Computed values

Experimentally, In3PAs2 (alloy, F-43m) has a band gap of 0.7 eV (0 K, transmission edge and photoluminescence). With hybrid DFT (HSE06), we obtain for In3PAs2 [Cmc21] a calculated band gap of 0.75 eV.

Calculations on GeInSbS₄ [I4̄m2] with SCAN yield a calculated band gap of 0.00 eV.